Computed values

According to DFT-LDA, the neutral tin self-interstitial in Bi2Sn4P [No. 166] (supercell of 28 atoms) has a density of states within about 0.4 eV of the Fermi energy of 0.418 states/eV per atom.
According to r2SCAN meta-GGA, W2C [No. 162] has a lattice constant a of 5.224 angstrom and a c-axis length of 4.747 angstrom. In experiments on W2C (P-31m), a = 5.19, c = 4.724 Å (neutron powder diffraction).
At the HSE03 level, a two-dimensional crystal of MoZnF6 [No. 12] (number of layers: 1) shows a VBM depth below vacuum of 7.6 eV.
According to DFT (PBEsol), the (101) surface of Fe2EuSi2 [No. 139] (10.9-Å-thick slab) has a density of states within about 0.2 eV of the Fermi energy of 1.683 states/eV per atom, a degree of spin polarisation around E_F of 48.29 % and a maximum site-projected spin moment of 6.576 Bohr magnetons.